Calculated properties

RuTaO4 (space group Cmmm); r²SCAN; bulk modulus B: 249 GPa
CsHPO3F (space group P-1); r²SCAN; bulk modulus B: 17 GPa
AcNaS2 (space group R-3m, no. 166); r2SCAN+rVV10; bulk modulus B: 39 GPa
N8Si6Sr (space group Imm2, no. 44); r²SCAN; bulk modulus B: 162 GPa
scheelite-type CaMoO4 (space group I41/a); r2SCAN+U; bulk modulus B: 85 GPa [expt.: bulk modulus 81.5 GPa (single crystal, 298 K, Reuss value from single-crystal elastic constants)]
AlB2-type scandium diboride (space group P6/mmm, no. 191); r²SCAN; bulk modulus B: 196 GPa [expt.: bulk modulus 196 GPa (powder, high-pressure X-ray diffraction)]
Nb2Cr2C3 (space group P4/mmm); PBEsol; bulk modulus B: 218 GPa
Na5InCl8 (space group Cmmm); r²SCAN; bulk modulus B: 18 GPa
ordered GeTe0.5Se0.5 (space group R-3m, no. 166); r²SCAN; bulk modulus B: 57 GPa [expt.: GeTe0.5Se0.5 (alloy, R3m): bulk modulus 43 GPa (synchrotron powder XRD in a diamond anvil cell)]
SSiTe (space group P2_1/c, no. 14); r2SCAN+rVV10; bulk modulus B: 14 GPa
Tl2SnSb2Se6 (space group P-3); r2SCAN+rVV10; bulk modulus B: 32 GPa
ordered ZnGeSb1.5P0.5 (space group C2, no. 5); r²SCAN; bulk modulus B: 59 GPa